| Formula | Space group | Case | Functional | Remark | Calculated band gap [eV] | observed |
|---|---|---|---|---|---|---|
| orthorhombic RuSe$_{2}$ | Pnnm | under uniaxial strain of -0.8% in the [010] direction | PBE0 | - | 2.0 | unstrained RuSe2 (Pa-3): optical gap 1.0 eV (298 K) |
| rhombohedral Ga$_{4}$Al$_{3}$P$_{7}$ | R3m | - | HSEsol | - | 2.1 | - |
| spinel CdAl$_{2}$O$_{4}$ | - | - | PBEsol+D3(BJ) | - | 2.7 | - |
| rhombohedral Ti$_{4}$Cr$_{2}$AlSn | R$\bar{3}$m | using the Ti$_{4}$Mo$_{2}$AlSn cell parameters | r2SCAN | - | 0.0 | - |
| trigonal Cd$_{2}$Zn$_{6}$S$_{5}$Se$_{3}$ | P3m1 | +1.5% equibiaxial strain in (11$\bar{2}$0) | HSE06@PBE | - | 1.5 | - |
| GaN | - | ultrathin sheet | PBE | - | 2.2 | - |
| rhombohedral Zr$_{3}$Si$_{3}$N$_{8}$ | R3 | -1.2% equibiaxial strain in (0001) | HSE06@PBE | - | 3.9 | - |
| WC-type NbN | P-6m2 | +3% uniaxial strain along [1-100] | PBE+SOC | - | 0.0 | unstrained NbN (phase not stated): band gap 0 eV (a metal, no gap) |
| tetragonal ZnO | P4$_{2}$/mnm | - | HSE06@PBE | - | 2.6 | ZnO (phase not stated): band gap 3.2 eV (probably optical gap) |
| monoclinic RuCo | C2/m | - | SCAN | - | 0.0 | - |
| elpasolite Cs$_{2}$LiLaCl$_{6}$ | - | strained +0.75% in shear between [001] and [110] | PBEsol | - | 4.7 | - |
| tetragonal PbCdTe$_{2}$ | I4/mcm | - | HSE06@PBE | - | 0.6 | - |
| hexagonal ordered W$_{0.5}$Mo$_{0.5}$Te$_{2}$ | P$\bar{6}$m2 | +3% equibiaxial strain in (0001) | LDA (VWN) | - | 0.4 | - |
| rhombohedral Ba$_{2}$LaTaO$_{6}$ | R$\bar{3}$ | +1% equibiaxial strain in (0001) | HSE06@PBE | - | 5.2 | - |
| trigonal ordered WS$_{0.75}$Se$_{1.25}$ | P3m1 | +1% equibiaxial strain in (0001) | PBE+D3(BJ) | - | 0.7 | - |
| monoclinic Ga$_{3}$AlAs$_{3}$Sb | Cm | under uniaxial strain of +0.8% in the [001] direction | HSE06@PBE | - | 1.0 | - |
| TiGe | F-43m | - | GW (G0W0 from PBE) | doubtful: the step to a band edge, which was taken from another method's bands, may not hold here | 0.4 | - |
| HfTi$_{2}$Se$_{5}$Te | - | ultrathin sheet | rev-vdW-DF2 | - | 0.0 | - |
| half-Heusler ScNiSb | F$\bar{4}$3m | - | AM05 | - | 0.3 | band gap 0.38 eV (Arrhenius fit of resistivity) |
| orthorhombic BaTiO$_{3}$ | - | - | r²SCAN0 | - | 4.7 | BaTiO3 (phase not stated): band gap 3.41 eV (polycrystal, thermal gap extrapolated to 0 K from high-temperature redox enthalpies, high-temperature equilibrium conductivity) |
| hexagonal KTe | P$\bar{6}$2m | - | HSE06@PBE | - | 0.9 | - |
| trigonal WMoSeSTe$_{2}$ | P3m1 | - | GW (G0W0 from LDA) | doubtful | 0.9 | - |
| lanarkite-type Pb$_{2}$MoO$_{5}$ | - | under uniaxial strain of +1% in the [010] direction | LDA | - | 2.3 | unstrained Pb2MoO5 (C2/m): band gap 4.25 eV (single crystal, optical absorption edge) |
| monoclinic ordered Hg$_{0.375}$Zn$_{0.625}$S | Pm | under uniaxial strain of +1% in the [010] direction | LDA | - | 0.7 | - |